Simulation summary

r²SCAN+D3 predicts that LaNiC2 (Amm2) has a lattice constant a of 3.987 Å, a cell length b of 4.523 Å and a cell length c of 6.093 Å. As measured, it has a = 3.957, b = 4.561, c = 6.199 Å (orthorhombic CeNiC2 type, 300 K, neutron powder diffraction, on the paper's own axes).
r²SCAN+D4 predicts that PbCrO4 (P21/c) has a lattice constant a of 6.847 Å, a cell length b of 7.413 Å, a cell length c of 8.760 Å and a crystallographic angle β of 127.67 degrees. In the lab, it shows b = 7.438 Å (single crystal, single-crystal X-ray diffraction, on the paper's own axes).
r²SCAN+D3 predicts that andradite (Ca3Fe2Si3O12) has a lattice constant a of 12.026 Å. Measurements on it find a = 12.048 Å (andradite, synthetic end member).
LDA predicts that NaCeP2Se6 (P21/c) has a lattice constant a of 11.808 Å, a cell length b of 7.545 Å, a cell length c of 11.410 Å and a crystallographic angle β of 111.72 degrees.
BLYP gives Ba2YInTe5 (Cmc21) a lattice constant a of 4.664 Å, a cell length b of 21.176 Å and a cell length c of 14.750 Å. As measured, it has a = 4.514, b = 20.087, c = 14.093 Å (153 K, X-ray diffraction, on the paper's own axes).
LDA predicts that beta-pyrochlore KOs2O6 has a lattice constant a of 10.010 Å. When KOs2O6 (Fd-3m) is measured, a = 10.09 Å (beta-pyrochlore).
GGA-PBE predicts that LaAu (Pnma) has a lattice constant a of 7.640 Å, a cell length b of 4.907 Å and a cell length c of 5.957 Å. As measured, it has a = 7.605 Å (single crystal, 295 K, single-crystal X-ray diffraction, on the paper's own axes).
rVV10 predicts that SeCl4 (C2/c) has a lattice constant a of 16.260 Å, a cell length b of 9.959 Å, a cell length c of 14.615 Å and a crystallographic angle β of 116.80 degrees.
r²SCAN gives Ni3Sn-type LaAl3 a lattice constant a of 6.733 Å. In experiments on it, a = 6.667, c = 4.616 Å (hexagonal, precipitate in Ti alloy).
vdW-DF2 predicts that delta-CsPbI3 has a lattice constant a of 10.840 Å, a cell length b of 4.996 Å and a cell length c of 18.319 Å. As measured, it has a = 8.864, b = 12.484, c = 8.578 Å (295 K, diffraction, on the paper's own axes).
revPBE gives Ta4AlC3 MAX phase a lattice constant a of 3.148 Å and a cell length c of 24.337 Å. As measured, it has a = 3.08, c = 23.7 Å (MAX phase).
HSEsol gives LuNiSi3 (Cmmm) a lattice constant a of 3.850 Å, a cell length b of 20.643 Å and a cell length c of 3.852 Å.
PBE0 predicts that wurtzite BeO (P63mc) has a lattice constant a of 2.686 Å and a cell length c of 4.360 Å. Experiment gives BeO (P63mc) a = 2.7, c = 4.39 Å (hexagonal).
LDA gives CeIn3 (Pm-3m) a lattice constant a of 4.572 Å. In experiments on it, a = 4.68 Å (AuCu3 type).
vdW-DF-cx gives T′-Nd2CuO4 (I4/mmm) a lattice constant a of 3.937 Å and a cell length c of 12.173 Å. In experiments on it, a = 3.944 Å (tetragonal).
BLYP predicts that rhombohedral AgTaO3 (R3c) has a lattice constant a of 5.636 Å and a cell length c of 14.084 Å. When AgTaO3 (R3c) is measured, a = 5.528, c = 13.716 Å (trigonal).
rev-vdW-DF2 predicts that K (Im-3m) has a lattice constant a of 5.200 Å. Experiment gives it a = 5.247 Å (bcc).
revPBE gives NbSe3 (P21/m) (remark: it relaxed far from the starting structure) a lattice constant a of 13.276 Å, a cell length b of 3.529 Å, a cell length c of 17.000 Å and a crystallographic angle β of 117.48 degrees.
PBE+D3 gives rock-salt LaS (Fm-3m) a lattice constant a of 5.818 Å. As measured, it has a = 5.857 Å (rocksalt, powder XRD).
r²SCAN+D3 predicts that Pr2Te4O11 (C2/c) has a lattice constant a of 12.702 Å, a cell length b of 5.249 Å, a cell length c of 16.334 Å and a crystallographic angle β of 105.98 degrees.
LDA gives olivine LiMgPO4 a lattice constant a of 10.001 Å, a cell length b of 5.807 Å and a cell length c of 4.619 Å. When it is measured, a = 10.147, b = 5.909, c = 4.692 Å (diffraction, on the paper's own axes).
GGA-PBE gives Tl2Cu2SnS4 (Ibam) a lattice constant a of 5.313 Å, a cell length b of 11.711 Å and a cell length c of 13.760 Å. Experiment gives it a = 5.379, b = 11.268, c = 13.413 Å (175 K, diffraction, on the paper's own axes).
r²SCAN gives olivine-type Mg2GeSe4 a lattice constant a of 13.511 Å, a cell length b of 7.858 Å and a cell length c of 6.344 Å.
revTPSS predicts that lorándite TlAsS2 has a lattice constant a of 6.161 Å, a cell length b of 11.369 Å, a cell length c of 12.313 Å and a crystallographic angle β of 104.39 degrees.
revPBE+D3 gives CsBi3Se5 (Pnma) a lattice constant a of 22.498 Å, a cell length b of 4.118 Å and a cell length c of 12.355 Å. When it is measured, a = 22.74, b = 4.171, c = 12.472 Å (293 K, diffraction, on the paper's own axes).
vdW-DF3-opt2 predicts that HfAu (P4/nmm) has a lattice constant a of 3.481 Å and a cell length c of 6.308 Å. Measurements on HfAu (P4/nmm) find a = 3.46 Å (TiCu type (B11)).
r²SCAN gives Ba3Gd2P4S16 (Pbcn) a lattice constant a of 19.315 Å and a cell length b of 10.366 Å. As measured, it has a = 19.127, b = 10.28, c = 12.648 Å (293 K, diffraction, on the paper's own axes).
HSE06+D3 predicts that Ag (Fm-3m) has a lattice constant a of 4.040 Å. Experimentally, it has a = 4.085 Å (fcc).
PBE0 gives layered LiCoO2 a lattice constant a of 2.797 Å and a cell length c of 14.002 Å. Experiment gives it a = 2.816, c = 14.05 Å (layered α-NaFeO2 type (HT), powder, hydrothermally synthesised, XRD).
B3LYP predicts that K2PdSe10 (Pbam) (remark: it relaxed far from the starting structure) has a lattice constant a of 9.291 Å, a cell length b of 17.539 Å and a cell length c of 11.437 Å.
B3LYP predicts that Magnéli phase V4O7 has a lattice constant a of 5.569 Å, a cell length b of 6.894 Å, a cell length c of 7.020 Å, an interaxial angle alpha of 63.45 degrees, a crystallographic angle β of 71.38 degrees and a unit-cell parameter γ of 76.33 degrees. In the lab, it shows a = 5.504 Å (four-circle X-ray diffraction, on the paper's own axes).
r²SCAN predicts that CoB (Pnma) has a lattice constant a of 5.122 Å, a cell length b of 3.046 Å and a cell length c of 3.887 Å. As measured, CoB (Pnma) has a = 5.247, b = 3.045, c = 3.954 Å (Guinier powder XRD, on the paper's own axes).